How well do first-principles methods describe YTaO4 (P2/c)?

### Highest zone-center phonon (calculated without LO-TO splitting)
| source | value | notes |
|---|---|---|
| lab | 818 cm⁻¹ | M' (modified monoclinic), powder, Raman-active modes only, Raman spectroscopy |
| LDA | 815.3 cm⁻¹ | calculated |

### Formation energy
| source | value | notes |
|---|---|---|
| lab | -2067 kJ/mol, or -3.571 eV/atom | formation enthalpy, M' monoclinic, powder, 298 K, oxide melt solution calorimetry with literature oxide enthalpies |
| r2SCAN+rVV10 | -3.627 eV/atom | calculated |
| LDA | -3.671 eV/atom | calculated |

### Volume
| source | value | notes |
|---|---|---|
| lab | 12.21 Å³/atom | diffraction |
| lab | 12.22 Å³/atom | diffraction |
| lab | 12.25 Å³/atom | diffraction |
| r2SCAN+rVV10 | 12.14 Å³/atom | calculated |
| LDA | 11.65 Å³/atom | calculated |